Computed values

Q: What does MS-PBEl give for La3Cd2Sn2 (Immm, No. 71) (remark: doubtful: it includes the strain energy of another functional's geometry)?
A: The formation energy is -0.65 eV per atom.

Experimentally, BaGe2 (I41/amd) has a volume of 27.76 Å³/atom (diffraction).
Q: What does MACE-MPA-0 (machine-learned potential) give for barium digermanide (BaGe2) (P6/mmm, No. 191)?
A: The volume is 29.5 Å³ per atom.

Q: What does HSE06 give for Cu2GaAlSe4 (Aem2, No. 39) ((001) biaxial strain, ε = +3.6%)?
A: The calculated smallest direct gap is 0.851 eV.

Task: estimate the HSE06 result for Nb12WO33 (C2, No. 5) ((100) biaxial strain, ε = +1%).
Answer: calculated smallest direct gap 3.610 eV, energy relative to the unstrained cell 2.120 meV/atom and mean in-plane stress, positive in tension 2.517 GPa

Q: What does MACE-MPA-0 (machine-learned potential) give for Co6Sn5Al (Cmmm)?
A: The volume is 14.6 Å³ per atom.

Q: What does GGA-PBEsol give for UCuBi2 (P4/nmm, No. 129) (remark: not the ground state)?
A: The net magnetic moment is 0.60 μB per atom.

Task: estimate the r²SCAN result for Y3TaO7 (Cmcm, No. 63) (+4.5% [001]/[100] shear strain) (remark: doubtful).
Answer: mean electron effective mass 1.00 electron masses

Task: estimate the B3LYP result for Sr3MoO6 (C2/m).
Answer: calculated smallest direct gap 4.222 eV

Q: What does LAK give for IrSi2 (Fm-3m)?
A: The volume is 15.3 Å³ per atom.

Task: estimate the GGA-PBEsol result for V6NiBi2 (P-62m, No. 189).
Answer: volume 15.7 Å³ per atom

Task: estimate the LAK result for Lu3IrO6 (R-3, No. 148) (remark: doubtful: it includes the strain energy of another functional's geometry).
Answer: formation energy -3.11 eV per atom

Task: estimate the TASK result for Sr3Mg2Ag2Sb4 (P-3m1).
Answer: hole mass (harmonic mean over directions) 0.139 m_e

As measured, unstrained Fe0.75Pt0.25 (Pm-3m) has a saturation moment per atom of 2.15 μB.
Task: estimate the optB88-vdW result for L12 Fe3Pt (Pm-3m) (+1.5% uniaxial strain along [110]).
Answer: net magnetic moment 2.11 μB per atom

Q: What does MACE-MPA-0 (machine-learned potential) give for MoAlF6 (Fm-3m, No. 225)?
A: The longitudinal speed of sound in a polycrystal is 7.009 km/s, the transverse speed of sound in a polycrystal is 3.636 km/s and the elastic Debye temperature is 491.0 K.

Experimentally, unstrained CdTe (cubic, F-43m) has an electron mass of 0.096 m_e.
Task: estimate the BLYP result for cadmium(II) telluride (CdTe) (P42/mnm, No. 136) (+3.38% [001]/[110] shear strain).
Answer: mean electron effective mass 0.07 electron masses

Q: What does PET-OMat-S (machine-learned potential) give for Ti2TaAl3 (Cmmm)?
A: The lowest optical phonon at the zone centre (negative if imaginary) is 176.5 cm⁻¹.

Q: What does HSEsol give for BaSrPt2Ga3 (Cm, No. 8)?
A: The density of states within about 0.2 eV of the Fermi level is 0.359 states/eV per atom.

Measurements on unstrained TaCo2Al (Fm-3m) find an ordered moment of 0.75 μB (for Co).
Task: estimate the MVS result for L21 TaCo2Al ((001) biaxial strain, ε = +0.5%).
Answer: density of states within about 0.2 eV of the Fermi level 0.208 states/eV per atom, mean Fermi velocity 4.477 10⁵ m/s, spin polarisation near the Fermi level 98.74 % and largest spin moment on one atom 1.185 μB

Q: What does GGA-PBEsol give for Ba2PbS3 (P-3m1, No. 164)?
A: The lowest optical phonon at the zone centre (negative if imaginary) is 37.92 cm⁻¹.

Q: What does EAM (force field) give for CoPt4Ni3 (I4/mmm, No. 139) (external pressure of 4.5 GPa)?
A: The volume is 12.4 Å³ per atom.

Q: What does N12 give for TlSe-type In0.5Ga0.5Se?
A: The volume is 25.2 Å³ per atom.

Q: What does GGA-PBEsol give for MnFe2Pt2Ni5 (P4/mmm, No. 123) (uniaxial strain ∥ [100]: +1%)?
A: The density of states within about 0.2 eV of the Fermi level is 1.293 states/eV per atom, the spin polarisation near the Fermi level is -27.03 %, the largest spin moment on one atom is 3.191 μB, the energy relative to the unstrained cell is 0.893 meV/atom and the uniaxial stress, positive in tension is 2.282 GPa.

Task: estimate the GGA-PBEsol result for ZrRuSi (P-62m, No. 189) (uniaxial strain ∥ [11-20]: +4.5%).
Answer: density of states within about 0.2 eV of the Fermi level 0.514 states/eV per atom, energy relative to the unstrained cell 24.20 meV/atom and uniaxial stress, positive in tension 10.73 GPa

Measurements on K3BiAs6Se12 (P-3) find a = 9.748, c = 7.652 Å (single crystal).
Q: What does r²SCAN give for K3BiAs6Se12 (P-3)?
A: The lattice constant a is 9.842 Å, the lattice constant c is 7.874 Å, the density is 4.332 g/cm³, the mean distance to the nearest neighbour is 2.559 Å, the shortest distance from K to its first shell of neighbours is 3.306 Å and the longest distance from K to its first shell of neighbours is 4.154 Å.